| crystal | symmetry | case | observed | method | remark | result |
|---|---|---|---|---|---|---|
| Cd3HgSTe3 | P3m1 | -1% uniaxial strain along [11-20] | - | DFT-LDA | - | cell volume per atom 30.8 Å^3/atom |
| monoclinic Mo3Nb2Ta | P2/m | - | - | r2SCAN+SOC | - | theoretical energy band gap 0.00 eV |
| hexagonal Ga2Co3Sr | P6/mmm | - | - | PBEsol+DMFT | - | largest long-lived d-shell local moment in the paramagnetic state 0.549 μB; maximum short-time (τ = 0) d-shell moment 1.451 μB; quasiparticle mass enhancement 2.250 |
| tetragonal Ni3Sc2Y | P4/mmm | - | - | HSE06 hybrid DFT | - | D(E) averaged from about 0.2 eV below to about 0.2 eV above EF 0.551 states/eV per atom |
| VPt3 | Pm-3m | - | VPt3 (phase not stated): ordered moment = 1 μB (for V, 1.7 K, atomically ordered) | DFT-LDA | - | D(E) averaged from about 0.2 eV below to about 0.2 eV above EF 1.067 states/eV per atom; average band velocity magnitude at EF 2.508 10⁵ m/s; spin polarization P close to the Fermi level 73.31 %; largest single-site spin moment (m_max) 1.276 μB |
| tetragonal Pt4BP | P4/mmm | - | - | SevenNet-l3i5 (machine-learned potential) | - | cell volume per atom 14.4 Å^3/atom |
| orthorhombic manganese dioxide | Pnnm | at 4.5 GPa | MnO2 (P42/mnm) at ambient pressure: volume = 9.25 Å³/atom (diffraction) | HSE06 hybrid DFT | doubtful | cell volume per atom 9.0 Å^3/atom |
| rhombohedral ordered Ga0.8Al0.2P0.4As0.6 | R3m | -3% biaxial strain in the (0001) plane | - | HSE06 hybrid DFT | - | theoretical minimum direct band gap 2.030 eV; energy difference ΔE with respect to the unstrained lattice 24.10 meV atom⁻¹; average in-plane stress (tensile positive) -6.143 GPa |
| tetragonal AlCuNi2 | I4/mmm | -1% biaxial strain in the (001) plane | - | HSE06 hybrid DFT | - | cell volume per atom 11.3 Å^3/atom |
| IrAl2 | Immm | - | - | r2SCAN meta-GGA | - | cell volume per atom 14.0 Å^3/atom |
| monoclinic Ba6S5Te | C2/m | - | - | r2SCAN meta-GGA | doubtful | average electron effective mass 0.44 m_e |
| tetragonal AgLaSi | I41md | - | - | r2SCAN meta-GGA | - | D(E) averaged from about 0.2 eV below to about 0.2 eV above EF 0.649 states/eV per atom |
| monoclinic HgAg2SiSe3Te | Cm | +1.5% biaxial strain in the (001) plane | - | DFT (PBEsol) | - | cell volume per atom 26.5 Å^3/atom |
| tetragonal AlHg2AgTe4 | I-42m | - | - | HSE06 hybrid DFT | - | cell volume per atom 33.0 Å^3/atom |
| Pb4HgSe3Te2 | R3m | - | - | PET-OMat-S (machine-learned potential) | - | formation energy per atom -0.38 eV per atom |
| tetragonal Sn2AuBaGe | I4mm | - | - | DFT (PBEsol) | - | B0 63 GPa |